Simulation summary

InBaH₅ [Pna2₁, #33] | HSE06 hybrid DFT | cell volume per atom: 14 Å³ per atom
Cu₄AgYO₈ [I4̄, #82], temperature: 900, bands: hse06, carriers: electrons, doping: 19 | strained cells' stresses (r2SCAN) | longitudinal modulus CL as entered in AMSET: 216 GPa
Mn₂NTe [P4/nmm, #129], double counting: fixed, bands: r2scan, kelvin: 600, wavelength: 5000 | r2SCAN+DMFT at 600 K with no U on the anions and a fixed double counting, paramagnetic, from the conductivity under 0.5 eV | ħω_p (DMFT, σ(ω) integrated from 0 to 0.5 eV): 2.49 eV
AlInAg₂Te₄ [I4̄, #82] | r2SCAN+rVV10 | bulk elastic modulus: 47 GPa
(010) NO₂W₂F₁₃ surface [P1̄, #2] | r2SCAN+rVV10 (remark: perhaps lowered by a distortion) | surface energy per unit area: 0.1 J m⁻²
AlGa₄Co [I4/mcm, #140] | r2SCAN meta-GGA | bulk elastic modulus: 101 GPa
BeBaSiSe₄ [Ama2, #40], temperature: 300, bands: hse06, carriers: holes, doping: 19 | strained cells' stresses (r2SCAN) | longitudinal modulus CL as entered in AMSET: 61 GPa
NbTa₂Ti₄Al₃O₂₀ [Cm, #8] | r2SCAN meta-GGA | cell volume per atom: 10 Å³ per atom
Ru₃PaC [Pm3̄m, #221] | r2SCAN+rVV10 | heat of formation: -0.3 eV/atom
PbSr₃SeS₃ [P4/mmm, #123] | r2SCAN+rVV10 | heat of formation: -2.0 eV/atom
RhRuZrY₄N [Cc, #9] | r2SCAN meta-GGA | modulus of elasticity in shear: 35 GPa | Young's modulus of elasticity: 94 GPa
AlSi₄C₄N [R3m, #160] | r2SCAN meta-GGA | modulus of elasticity in shear: 181 GPa | Young's modulus of elasticity: 427 GPa
CaLa4Ti4O15 [P-3c1] | GGA-PBEsol | computed band gap: 2.8 eV; vs expt.: band gap 3.79 eV (powder, diffuse reflectance onset)
TaWSi4 [P4/mmm] | r2SCAN meta-GGA | ρ: 9.48 g/cm^3 | formation energy ΔEcp relative to the most competing phases: 39 meV atom⁻¹ | E_coh per atom: 6.11 eV/atom | electronic density of states at the Fermi level N(EF): 0.18 per eV per atom
carborundum [R3̄m, #166], temperature: 900, bands: hse06, doping: 19 | Boltzmann transport with scattering in proportion to the density of states (r2SCAN's bands fitted to HSE06's, with spin-orbit coupling) | thermoelectric power for 10¹⁹ electrons/cm³ at 900 K in the DOS scattering model: -475 uV/K | S (p = 10¹⁹ cm⁻³, T = 900 K, 1/τ ∝ DOS): 324 uV/K
wurtzite aluminium antimonide, temperature: 300 | Boltzmann equation in r2SCAN+rVV10 | direction-averaged lattice thermal conductivity κL at room temperature from dispersion-corrected r2SCAN: 45.3 W/m·K | worst-direction phonon thermal conductivity kph at room temperature (Boltzmann transport, r2SCAN): 43.93 W/m·K | lattice thermal conductivity anisotropy ratio κ_max/κ_min at room temperature (BTE, r2SCAN): 1.05 | mean phonon Γ/ω at room temperature (r2SCAN BTE): 0.20 % | proportion of κL due to wave-like phonon tunnelling at room temperature (Boltzmann equation, r2SCAN): 0.04 %; vs expt.: AlSb (F-43m): thermal conductivity 0.6 W/(cm K) (298 K, lattice part)
PZT 75/25 [Pm, #6], gap: HSE06, wavelength: 589, thickness: 500 | r2SCAN with independent particles and HSE06's gap, where absorption reaches 1 per μm (remark: by direct transitions alone, 0.17 eV above the indirect gap) | photon energy at which the absorption coefficient reaches 1 μm⁻¹: 4.09 eV
tantalum(IV) carbide [P6₃/mmc, #194] | GGA-PBEsol | modulus of elasticity in shear: 229 GPa | Young's modulus of elasticity: 562 GPa; vs expt.: TaC (Fm-3m): shear modulus 221 GPa, Young's modulus 560 GPa
Ac₂SrO₄ [I4̄2d, #122] | r2SCAN meta-GGA | cell volume per atom: 17 Å³ per atom
theta-copper dialuminide [I4/mcm, #140] | DFT-LDA | net spin moment: 0.0 μB per atom
Be₂ZnN₂ [P3̄m1, #164], temperature: 300 | Boltzmann equation in PET-MAD, on a structure that the potential relaxed and DFT didn't | off-diagonal fraction κOD/κL at room temperature (phonon Boltzmann transport, MLFF): 3.47 % | relative contribution of four-phonon processes to the scattering of heat-carrying modes at room temperature, from the Boltzmann transport equation with a machine-learned potential: 14.6 % | thermal-conductivity-weighted median phonon mean free path at room temperature from the BTE with a machine-learning interatomic potential: 6.1 nm | lattice contribution to the a-axis thermal conductivity at room temperature (MLFF + BTE): 13.89 W/m·K | lattice thermal conductivity along the b axis at room temperature from the Boltzmann transport equation with a machine-learning potential: 13.89 W/m·K | lattice thermal conductivity along [001] at room temperature obtained by solving the BTE with MLIP force constants: 4.66 W/m·K
BeSi₅C₄N₂ [P4̄m2, #115] | r2SCAN meta-GGA | computed band gap: 2.1 eV
TiSc₂B₄N [R3̄m, #166] | r2SCAN meta-GGA | ρ: 4.14 g/cm^3 | formation energy ΔEcp relative to the most competing phases: 26 meV atom⁻¹ | E_coh per atom: 6.56 eV/atom | electronic density of states at the Fermi level N(EF): 0.18 per eV per atom
Al₆Ga₆Ca₄Li [Im3̄m, #229] | r2SCAN meta-GGA | cell volume per atom: 20 Å³ per atom